C9Fe3O9Te2 (space group P-1) by r2SCAN+rVV10 → lattice constant a 6.853 Å, lattice constant b 9.169 Å, lattice constant c 12.90 Å, density 2.986 g/cm³, mean distance to the nearest neighbour 1.345 Å, shortest distance from Fe to its first shell of neighbours 1.736 Å [measured: a = 6.947 Å (crystal structure determination, on the paper's own axes)]